As measured, GaCl3 (C2/m) at ambient pressure has a volume of 29.31 Å³/atom (diffraction). HSE06+D3 predicts that GaCl3 in P-1 (at 2 GPa) has an average volume per atom of 25 Å³ per atom. PET-OMat-S (machine-learned potential) predicts that orthorhombic Al5N3PAs in Imm2, No. 44 ((010) biaxial strain, ε = -0.5%) has an average volume per atom of 14 Å³ per atom. PBEsol gives rhombohedral CsLaOTe in R3m, No. 160 a lowest optical-branch frequency at the BZ center (negative for an imaginary mode) of 45.52 cm⁻¹. HSE06 predicts that tetragonal TiV5Cr2 in I4/mmm, No. 139 has an E_form of 0.3 eV atom⁻¹. r2SCAN gives K2PdF3Cl in Amm2 (remark: doubtful: two programs disagree under PBEsol) a real refractive index (193 nm) of 1.059. PBEsol predicts that tetragonal Sc2HfTiRu2Co2 in P4mm, No. 99 (+2.25% [001]/[110] shear strain) has a N(E) within ~0.2 eV of EF of 0.406 states/eV per atom, a maximum atom-resolved spin moment of 0.000 μ_B, an E(ε) − E(0) of 1.409 meV atom⁻¹ and a σ_shear of 1.372 GPa. PBEsol predicts that cubic Sr2ZrTaO6 in Fm-3m, No. 225 has a N(E) within ~0.2 eV of EF of 0.191 states/eV per atom, a VRH shear modulus G of 82.44 GPa, a modulus of elasticity (Hill average) of 214.5 GPa, a C11 of 373.7 GPa, a C12 of 82.65 GPa and a C44 of 55.27 GPa. HSE12 predicts that tetragonal Cs2KSnOF5 in I4mm, No. 107 has a calculated bandgap energy of 5.2 eV. CAM-B3LYP gives tetragonal RuIn3 in P42/mnm, No. 136 ((110) biaxial strain, ε = +3%) a calculated smallest direct gap of 3.158 eV. Experimentally, BaMnSb2 (I4/mmm) has an ordered moment of 3.95 μB (for Mn, at 4 K, by neutron diffraction, on a single crystal). LAK gives tetragonal BaMnSb2 in P4/nmm, No. 129 a maximum atom-resolved spin moment of 4.180 μ_B. r2SCAN predicts that zinc-blende Si0.5Ge0.5 has a bulk modulus B of 85 GPa. PBEsol predicts that YAgCuIn in F-43m has a N(E) within ~0.2 eV of EF of 0.347 states/eV per atom, an average Fermi velocity of 6.995 10⁵ m/s, a VRH shear modulus G of 32.32 GPa, a modulus of elasticity (Hill average) of 86.93 GPa, a C11 of 120.9 GPa and a C12 of 79.48 GPa.